DFT results

CuLaOS [P4/nmm, No. 129]; DFT (LDA); harmonic average of the effective mass of holes over crystal directions 0.740 m_e
HfS<sub>4</sub>Sn [C2/m, No. 12]; rev-vdW-DF2; mean atomic volume 23 Å³ per atom
MgO<sub>6</sub>V<sub>2</sub> [P-31m, No. 162]; DFT-PBEsol; calculated energy band gap 1.6 eV
C<sub>2</sub>H<sub>6</sub>Cl<sub>5</sub>TaTe [Cmc2<sub>1</sub>, No. 36], at 1 GPa; rVV10; calculated minimum direct band gap 1.606 eV
tetragonal CaTiO3 [I4/mcm]; PET-OMAD-S (machine-learned potential); mean atomic volume 11 Å³ per atom [measured: volume = 11.76 Å³/atom (298 K, diffraction)]
Y3Ru2Sn [P4/mmm]; hybrid DFT (HSE06); formation energy per atom -0.6 eV atom⁻¹
Ir<sub>4</sub>N [Pm-3m, No. 221]; TM; formation energy per atom 0.8 eV atom⁻¹
Pt<sub>5</sub>SSe<sub>8</sub>Te [P3m1, No. 156], +2% biaxial strain in the (0001) plane, other dimensions held; HSE06+D3(BJ); calculated energy band gap 0.0 eV
Ag<sub>3</sub>GaSr [I4mm, No. 107]; MACE-MPA-0 (machine-learned potential) (remark: doubtful: it relaxed to a cell whose proportions differ from the given one's by over 8%); C44 14.47 GPa; Poisson's ratio (Voigt–Reuss–Hill average) 0.391; longitudinal wave velocity of the polycrystalline aggregate 2.959 km s⁻¹; v<sub>t</sub> (polycrystal) 1.251 km s⁻¹; Debye temperature from elastic constants 146.9 K
AsB<sub>2</sub>InN<sub>2</sub> [Fmm2, No. 42]; r²SCAN+rVV10; D<sub>calc</sub> 4.944 g/cc; average nearest-neighbor distance 1.672 Å; lattice parameter along the a axis 6.235 Å; unit cell dimension b 10.14 Å; cell length c 5.085 Å; ⟨d⟩ from the In site to its 2 NNs 2.203 Å
MgCu2SiSSe3 [Cm], +1.6% biaxial strain in the (001) plane, other dimensions held; DFT (r2SCAN); effective mass of electrons 0.18 m_e
ScNb3C2P2 [P3m1], +0.5% uniaxial strain along [1-100]; DFT (r2SCAN); average DOS within approximately ±0.2 eV of the Fermi level 0.221 states/eV per atom; elastic strain energy 0.304 meV/atom; uniaxial tensile stress (negative in compression) 1.406 GPa